DFT results

compound & symmetry & case & functional & remark & result & expt. \\
\hline
rhombohedral KAgCl2 & R-3m & - & DFT-r2SCAN & - & formation energy -1.34 eV/atom & - \\
monoclinic ordered Mg0.5Zn0.5Zr0.5Ti0.5N2 & P2/m & - & DFT-PBEsol & - & elastic Debye temperature 677.8 K & - \\
orthorhombic Ni2TaAl3 & Cmmm & - & PET-OMat-S (machine-learned potential) & - & volume 13.8 Å³/atom & - \\
orthorhombic Hf2NbRh6Zn3 & Immm & uniaxially strained by -0.75% along [010] & DFT-PBEsol & - & volume 14.7 Å³/atom & - \\
Ta3Ti3Ge2Si & P-62m & on the lattice of Zr3Ti3Ge2Si & DFT-HSE06 & - & calculated band gap 0.00 eV & - \\
rhombohedral In5NP4 & R3m & uniaxially strained by -3% along [0001] & DFT-r2SCAN & - & energy relative to the unstrained cell 8.227 meV/atom; uniaxial stress, positive in tension -3.659 GPa & - \\
orthorhombic Ti4C3 & Cmmm & - & DFT-r2SCAN & - & formation energy -0.96 eV/atom & - \\
SrAgSCl & P4/nmm & - & DFT-HSE06 & - & calculated smallest direct gap 2.155 eV & - \\
trigonal Zn6Se5S & P31m & - & DFT-r2SCAN & - & volume 22.2 Å³/atom & - \\
monoclinic Ba2CuNiO4 & C2/m & -3% (001) biaxial strain & SevenNet-l3i5+D3(BJ) (machine-learned potential) & - & volume 15.2 Å³/atom & - \\
Pb2SnSSe2 & P-3m1 & - & vdW-DF2 & - & volume 31.5 Å³/atom & - \\
tetragonal Cd4Zn2Al & I4/mmm & - & revTPSS & - & density of states within about 0.2 eV of the Fermi level 0.361 states/eV per atom & - \\
rhombohedral ordered Hg0.5Cd0.5S0.5Te0.5 & R3m & - & DFT-r2SCAN & without LO-TO splitting & highest zone-center phonon frequency 255 cm-1 & - \\
orthorhombic NaHSe & Ama2 & - & DFT-r2SCAN & doubtful & hole mass (harmonic mean over directions) 1.212 m_e & - \\
monoclinic ordered Mg0.25Hg0.25Zn0.25Cd0.25Te & Cm & -3% (010) biaxial strain & PBEsol+D3 & - & energy relative to the unstrained cell 8.205 meV/atom; mean in-plane stress, positive in tension -1.118 GPa & - \\
K2TlVSe4 & I-42m & +2% uniaxial strain along [001] & DFT-r2SCAN & - & energy relative to the unstrained cell 1.853 meV/atom; uniaxial stress, positive in tension 0.950 GPa & - \\
monoclinic ordered LaYP0.5Sb0.5Bi & P2/m & - & PET-MAD-S 1.6 (machine-learned potential) & - & volume 31.5 Å³/atom & - \\
monoclinic W2NbMo5 & C2/m & - & DFT-HSE06 & - & formation energy -0.06 eV/atom & - \\
hexagonal KPbSb & P6_3mc & - & LAK & - & hole mass (harmonic mean over directions) 0.336 m_e & - \\
monoclinic Mg2CdO3 & C2/c & in the unit cell of Mg2ZnO3 & HSEsol & - & calculated smallest direct gap 3.883 eV & - \\
orthorhombic ordered Si0.5Ge0.5Cl2 & Pmn2_1 & +1% (100) biaxial strain & rVV10 & - & calculated band gap 1.71 eV & - \\
monoclinic ZrMo2O8 & C2/c & uniaxially strained by +1% along [100] & PET-MAD-S 1.6 (machine-learned potential) & - & volume 13.0 Å³/atom & unstrained ZrMo2O8 (C2/c): volume 13.00 Å³/atom (diffraction) \\
monoclinic LaYMo2N6 & Pm & uniaxially strained by -1.2% along [001] & DFT-r2SCAN & - & energy relative to the unstrained cell 0.784 meV/atom; uniaxial stress, positive in tension -1.293 GPa & - \\
tetragonal ZrRhPtIn & I-4m2 & - & DFT-PBEsol & without LO-TO splitting & highest zone-center phonon frequency 219 cm-1 & - \\